DFT results

Within r²SCAN, Sr4CdSnP2As2 [No. 6] is found to have a mean electron mass of 0.33 m_e.

cesium copper carbide (CsCuC2) [No. 131] (uniaxial [110] strain of +1.5%) was studied in r²SCAN, where its lattice constant a equals 4.908 Å, its lattice constant c equals 9.301 Å, its density equals 3.270 g/cm³, its mean distance to the nearest neighbour equals 1.938 Å, its shortest distance from Cs to its first shell of neighbours equals 3.426 Å and its longest distance from Cs to its first shell of neighbours equals 3.449 Å. Experiment gives unstrained CsCuC2 (P42/mmc) a = 4.941 Å (X-ray powder diffraction).

Within DFT-LDA, In3GaP3As [No. 38] (+2% equibiaxial strain in (001)) is found to have an energy relative to the unstrained cell of 5.679 meV/atom and a mean in-plane stress, positive in tension of 1.865 GPa.

PdSiSO2 [No. 51] (at p = 4 GPa) was studied in PBEsol+DMFT, where its largest lasting moment of a d shell in the paramagnet equals 0.018 μB and its largest instantaneous moment of a d shell equals 0.832 μB.